| compound | space group | functional | result | observed |
|---|---|---|---|---|
| EuBO3 | R-3c | HSE06 hybrid DFT | theoretical least direct gap 2.96 eV | - |
| BiCs3O4 | No. 62 | HSE06 hybrid DFT | theoretical least direct gap 3.61 eV; theoretical band gap with spin-orbit coupling 3.62 eV | - |
| CaMgAuI5 | C2/m | r2SCANh | theoretical least direct gap 3.76 eV; density 4.66 g/cm³; energy above competing phases 38 meV/atom | - |
| GdTiTaO6 | P21/c | HSE06 hybrid DFT | theoretical least direct gap 5.25 eV | - |
| CaB5C2N2H3 | No. 8 | HSE06 hybrid DFT | theoretical least direct gap 3.16 eV; density 2.12 g/cm³; energy above competing phases 68 meV/atom | - |
| zinc metaborate (ZnB2O4) | No. 122 | HSE06 hybrid DFT | theoretical least direct gap 5.65 eV | - |
| α-vanadium pentoxide | No. 59 | HSE06 hybrid DFT | theoretical least direct gap 3.74 eV | smallest direct gap 2.3 eV (powder, diffuse reflectance) |
| InO3Si | No. 15 | HSE06 hybrid DFT | theoretical least direct gap 3.63 eV | - |
| CsO11UV3 | No. 2 | r2SCAN meta-GGA | theoretical least direct gap 2.15 eV | - |
| monoclinic Ga2S3 | Cc | HSEsol | theoretical least direct gap 2.95 eV; density 3.67 g/cm³; energy above competing phases -30 meV/atom | band gap 3.2 eV, density 3.7 g/cm³ |
| CdSnF4 | C2/c | DFT (PBEsol) | theoretical least direct gap 2.95 eV | - |
| ordered Ba0.5Sr0.5TiO3 | No. 107 | HSE06 hybrid DFT | theoretical least direct gap 3.34 eV; theoretical band gap with spin-orbit coupling 3.34 eV | Ba0.5Sr0.5TiO3 (alloy, Pm-3m): optical gap 3.96 eV (film); Ba0.5Sr0.5TiO3 (alloy, Pm-3m): smallest direct gap 3.96 eV (film, optical transmittance) |